DFT results

crystal  symmetry  system  method  result  measured
GaMg6Sb  Pmm2  -  PBE+D4  N(E) within ~0.4 eV of EF 0.436 states/eV per atom  -
cadmium telluride (CdTe)  -  -  MACE-MPA-0 (machine-learned potential)  V/N 36.8 Å³ per atom  volume 34.01 Å³/atom (diffraction)
La2Rh2Cd  P4/mbm  (100) surface, 11.4 Å film  GGA-PBEsol  average nearest-neighbor distance ⟨dNN⟩ 2.740 Å; height difference between the highest and lowest nuclei in the film 10.27 Å; shortest interatomic distance 2.676 Å  -
(11-20)-oriented AsGeHgN surface  P3m1  5.8 Å film  GGA-PBE  surface energy γ 0.34 J/m^2  -